DFT results

crystal	symmetry	case	theory	result	experiment
Si$_{2}$N$_{3}$H$_{3}$F$_{2}$	Fdd2	-	r2SCAN	formation energy from the elements -1.45 eV/atom	-
HfNi5	F-43m	-	r2SCAN	formation energy from the elements -0.32 eV/atom	-
AgAuCl2	C2/m	-	r2SCAN+rVV10	theoretical band gap 2.39 eV	-
orthorhombic perovskite OsNaO$_{3}$	-	-	r2SCAN	theoretical lowest direct bandgap 0.65 eV	band gap 0.1 eV (extrapolated to 0 K, by optical conductivity)
CuCaSb	P6$_{3}$/mmc	-	PBE	theoretical density 5.26 g cm⁻³; E$_{hull}$ (compound itself excluded from the hull) -64 meV per atom; atomization energy per atom 3.39 eV/atom; total density of states (TDOS) at E$_{F}$ 0.06 per eV per atom	-
Ni$_{15}$Mn$_{2}$Ca$_{2}$	R$\bar{3}$m	-	r2SCAN	highest magnetic moment on any atom 3.73 μ_B; magnetization 0.79 T; absolute spin polarisation at the Fermi level 67 %; energy advantage of parallel spin alignment over the best alternative arrangement 18 meV per magnetic atom	-
MnKRb$_{2}$F$_{6}$	I4/m	-	r2SCAN+U	theoretical density 3.64 g cm⁻³; E$_{hull}$ (compound itself excluded from the hull) -16 meV per atom	-
Rb2AgMnCl6	I4/mmm	-	PBE	highest magnetic moment on any atom 3.60 μ_B; magnetization 0.17 T; absolute spin polarisation at the Fermi level 100 %; energy advantage of parallel spin alignment over the best alternative arrangement 25 meV per magnetic atom	-
BaO (barium monoxide)	Cmcm	-	r2SCANh	total magnetic moment per atom 0.00 μB/atom	-
MnSbF$_{8}$	C2/m	-	r2SCAN+U+rVV10	formation energy from the elements -2.47 eV/atom	-
RbScSiO4	I-4	compare: mixture	PBEsol	electronic band gap from the PBE functional revised for solids (PBEsol) 4.34 eV	-
TaTiPaBaO$_{6}$	P4/mmm	-	r2SCAN	formation energy from the elements -3.24 eV/atom	-